Computed values

Compound	Symmetry	Functional	Volume per atom [A^3/atom]	measured
titanium aluminide (TiAl)	P4/nmm, tetragonal	r2SCAN+rVV10	16.2	-
hexagonal close-packed niobium metal	-	RPBE	19.0	Nb (Im-3m): volume 17.98 Å³/atom (diffraction)